LDA run on epsilon-GaTe in P-6m2, sheet, 1 layer finished: energy of formation = -0.27 eV per atom
SevenNet-l3i5 (machine-learned potential) run on Sn3Mg2Ge3O8 in Pm, #6 finished: energy of formation = -1.45 eV per atom
PET-OMAD-S (machine-learned potential) run on Ga2CS in R3m, #160 finished: energy of formation = -0.07 eV per atom
GGA-PBE run on Na2CsBO3 in Pmmn, #59 finished: energy of formation = -1.93 eV per atom
GGA-PBE run on zinc-blende CdSe in F-43m, #216 finished: energy of formation = -0.62 eV per atom [experiment: CdSe (P63mc): formation enthalpy = -32.6 kcal/mol (300 K)]
MACE-MPA-0 (machine-learned potential) run on CaF2-type Al2Pt finished: energy of formation = -0.90 eV per atom [experiment: formation enthalpy = -252 kJ/mol, or -0.8706 eV/atom (quoted from the de Boer and Pretorius compilations)]
GGA-PBE run on GaInSe3 in R3c, #161 finished: energy of formation = -0.42 eV per atom
revPBE run on B6N3AsP2 in P31m, #157 finished: energy of formation = -0.01 eV per atom
LDA run on B3N2As in C2/m, #12 (remark: doubtful: it includes the strain energy of another functional's geometry) finished: energy of formation = -0.63 eV per atom
GGA-PBE run on Cu2Rb2Cl3Br3 in Cm, #8 (remark: doubtful: it includes the strain energy of another functional's geometry) finished: energy of formation = -1.01 eV per atom
GGA-PBEsol run on GeSe2 in P3_121, #152 finished: energy of formation = -0.14 eV per atom [experiment: GeSe2 (phase not stated): formation enthalpy = -90 kJ/mol (298 K)]
r²SCAN run on LaSi2TaO8 in I-4m2, #119 finished: energy of formation = -3.08 eV per atom
PBEsol+D3(BJ)+SOC run on BiSbSeTe2 in R3m, #160, ultrathin sheet, 1 ML (remark: doubtful: it includes the strain energy of another functional's geometry) finished: energy of formation = -0.06 eV per atom
SevenNet-0 (machine-learned potential) run on PbSnZr2Ba4O12 in I4/mmm, #139 finished: energy of formation = -2.63 eV per atom
vdW-DF-cx run on TaTiSi2 in P-6m2, #187 (remark: doubtful: it includes the strain energy of another functional's geometry) finished: energy of formation = -0.42 eV per atom
PET-OMAD-S (machine-learned potential) run on ZrHfSi2 in P21/m finished: energy of formation = -0.96 eV per atom
SevenNet-0 (machine-learned potential) run on GaAlSc4YN7 in Cm, #8 finished: energy of formation = -1.49 eV per atom
PBE+D4 run on AuCu2AsSe4 in P-42m finished: energy of formation = 0.02 eV per atom
MACE-MPA-0 (machine-learned potential) run on Mg2Li3 in C2/m, #12 finished: energy of formation = -0.04 eV per atom
PBEsol+D3(BJ) run on GaAlO3 in Cm (remark: doubtful: it includes the strain energy of another functional's geometry) finished: energy of formation = -2.48 eV per atom
PET-MAD-S 1.6 (machine-learned potential) run on r-Al2Ti finished: energy of formation = -0.47 eV per atom
GGA-PBE run on Pb4In3MgNa8 in P-6m2, #187 finished: energy of formation = -0.12 eV per atom
PET-OMat-S+D3(BJ) (machine-learned potential) run on AlScInYN4 in P2/m, #10 finished: energy of formation = -1.23 eV per atom
GGA-PBEsol run on In3AlP2AsSb in Cm, #8 finished: energy of formation = -0.18 eV per atom
LDA run on ScH2Cl in P6/mmm finished: energy of formation = -1.23 eV per atom
GGA-PBEsol run on fluorite-type CoSi2 finished: energy of formation = -0.58 eV per atom [experiment: formation enthalpy = -24.6 kcal/mol (298 K)]
optB86b-vdW run on SnTaSe4 in P2/m, #10 (remark: doubtful: it includes the strain energy of another functional's geometry) finished: energy of formation = -0.54 eV per atom
GGA-PBEsol run on Al5P3As2 in Imm2, #44 finished: energy of formation = -0.51 eV per atom
r²SCAN run on LuTaO4 in P2/c (remark: doubtful: it includes the strain energy of another functional's geometry) finished: energy of formation = -3.62 eV per atom
PBE+D4 run on CsRbO2 in Imm2 (remark: doubtful: it includes the strain energy of another functional's geometry) finished: energy of formation = -1.07 eV per atom
r2SCAN+rVV10 run on TiV3O8 in P2/m (remark: doubtful: it includes the strain energy of another functional's geometry) finished: energy of formation = -2.85 eV per atom
PBE+D3(BJ) run on NbFeSe4 in Cm, #8, ultrathin sheet, 1 ML finished: energy of formation = -0.47 eV per atom